Computed values

At the DFT-PBEsol level, Ni₄Co₂MoMn (space group P4/mmm) (2:2 superlattice) shows a density of 9.481 g/cm³, an average nearest-neighbor distance ⟨dNN⟩ of 2.466 angstrom, a cell parameter a of 3.487 angstrom, a lattice constant c of 14.50 angstrom, a mean bond length at the Mn site for 12-fold coordination of 2.488 angstrom and a mean bond length at the Mo site for 12-fold coordination of 2.511 angstrom. At the DFT-PBEsol level, Au₃RbKCsAs₂ (space group R3m) (1:1 superlattice) shows a CBM effective mass of 0.22 m0. According to hybrid DFT (HSE06), ZnMg₃Se₂Te₂ (space group Pmm2) has a CBM effective mass of 0.20 m0. According to WC, RuFeSi₄ (space group P4/mmm) (1:1 superlattice) has a density of states within about 0.4 eV of the Fermi energy of 0.358 states/eV per atom. According to DFT (r2SCAN), Ga₂Co₂Sr (space group Fddd) has a cell parameter a of 5.731 angstrom, a cell length b of 10.14 angstrom, a lattice constant c of 12.51 angstrom, a density of 6.305 g/cm³, an average nearest-neighbor distance ⟨dNN⟩ of 2.497 angstrom and a mean bond length at the Sr site for 18-fold coordination of 3.355 angstrom. At the r²SCAN+SOC level, PbGe5 (space group P21/m) (remark: doubtful: it includes the strain energy of another functional's geometry) shows a formation enthalpy of 0.1 eV atom⁻¹. At the revTPSS level, InZnPO (space group Pmc2₁) (remark: doubtful: it includes the strain energy of another functional's geometry) shows a formation enthalpy of -0.7 eV atom⁻¹. At the DFT-PBEsol level, Ga₂Y₆CN (space group P4/mmm) (1:1 superlattice) shows a calculated energy band gap of 0.0 eV. At the DFT-PBEsol level, PbZr₃ (space group P6₃/mmc) shows an average volume per atom of 22 Å³ per atom. At the PET-OMat-S (machine-learned potential) level, Sn₂Ni₃Cu₃ (space group P6̄m2) (1:1 superlattice) shows an average volume per atom of 14 Å³ per atom. At the HSEsol level, SrBaS₆ (space group Pc) (2:2 superlattice) (remark: doubtful: the cells may differ in a second way, such as a distortion that only some of them made, so their differences needn't come from the stated change) shows a calculated energy band gap of 2.2 eV. According to revTPSS, AlRu₂Nb (space group P4/mmm) has a density of states within about 0.4 eV of the Fermi energy of 0.216 states/eV per atom. At the DFT-PBEsol level, Pt₄IrCoMn₂ (space group P4/mmm) (1:1 superlattice) (remark: doubtful) shows a MCA energy (positive for easy-axis anisotropy) of 0.932 meV/atom and a magnetocrystalline anisotropy energy per unit volume (positive values favor an easy axis) of 10.89 MJ/m³. According to DFT (r2SCAN), Bi₂LuYO₈ (space group P1̄) (2:2 superlattice) has a CBM effective mass of 0.32 m0. According to hybrid DFT (HSE06), GaAlN₂ (space group R3m) (2:2 superlattice) has an average volume per atom of 11 Å³ per atom. According to optB88-vdW, NbZrBa₂O₆ (space group P4/mmm) (1:1 superlattice) has a density of states within about 0.4 eV of the Fermi energy of 0.249 states/eV per atom. According to DFT-PBEsol, IrRuLaAsSi (space group P4mm) (1:1 superlattice) has a formation enthalpy of -0.9 eV atom⁻¹. According to DFT (r2SCAN), GaAlZnV (space group Pmm2) (2:2 superlattice) has an average volume per atom of 14 Å³ per atom. At the DFT (r2SCAN) level, YPtSiGe (space group Amm2) (1 + 1 superlattice) shows a density of 8.490 g/cm³, an average nearest-neighbor distance ⟨dNN⟩ of 2.594 angstrom, a cell parameter a of 4.244 angstrom, a cell length b of 4.140 angstrom, a lattice constant c of 17.13 angstrom and a mean bond length at the Si site for 3-fold coordination of 2.433 angstrom. According to DFT (r2SCAN), Cd₂K₂TlRbO₄ (space group P4mm) (2:2 superlattice) has a formation enthalpy of -1.1 eV atom⁻¹. At the DFT (r2SCAN) level, Sn₂Ti₃Zr₃ (space group P3̄m1) (2:2 superlattice) shows a formation enthalpy of -0.3 eV atom⁻¹. At the DFT (r2SCAN) level, Rb2SrCaAsP (space group Pmm2) (1 + 1 superlattice) shows a Debye temperature (elastic) of 181.4 K. At the rev-vdW-DF2 level, TaSe₂ (tantalum diselenide) (space group R3̄m) shows an average volume per atom of 22 Å³ per atom. In experiments on TaSe2 (P63/mmc), the volume is 21.67 Å³/atom (diffraction). According to PET-OMat-S (machine-learned potential), Fe6SiGe (space group P-4m2) (2 + 2 superlattice) has a shear modulus (VRH average) of 79.81 GPa, a modulus of elasticity (Hill average) of 204.3 GPa, a νH of 0.280, a vL (polycrystal) of 5.810 km s⁻¹, a S-wave velocity of the polycrystalline material of 3.212 km s⁻¹ and a Debye temperature (elastic) of 469.4 K. At the DFT (LDA) level, WBO₄ (space group I4̄) shows a density of states within about 0.4 eV of the Fermi energy of 0.413 states/eV per atom. At the rVV10 level, NiPtO4 (space group P-3m1) (3 + 3 superlattice) shows a formation enthalpy of -0.7 eV atom⁻¹. At the DFT-PBEsol level, SnGeS₄ (space group P222₁) (2:2 superlattice) (remark: doubtful) shows a harmonic average of the effective mass of holes over crystal directions of 0.588 m0. According to hybrid DFT (HSE06), Cu₃Pd (space group I4/mmm) has an average volume per atom of 13 Å³ per atom. In experiments on Cu3Pd (P4/mmm), the volume is 12.50 Å³/atom (diffraction). According to DFT-PBEsol, SnCuNiCo (space group Pm) (2:2 superlattice) has a magnetic moment per atom of 0.1 μ_B/atom. At the MACE-MPA-0 (machine-learned potential) level, RuO2 (space group P42/mnm) shows an average volume per atom of 11 Å³ per atom. In the lab, it shows a volume of 10.45 Å³/atom (diffraction). At the DFT-PBEsol level, Sc₄CdMgO₂ (space group R3̄m) (2:2 superlattice) shows an average volume per atom of 17 Å³ per atom. At the DFT (r2SCAN) level, Ti₆TeS (space group Amm2) (1:1 superlattice) shows a mean bond length at the Te site for 9-fold coordination of 2.728 angstrom.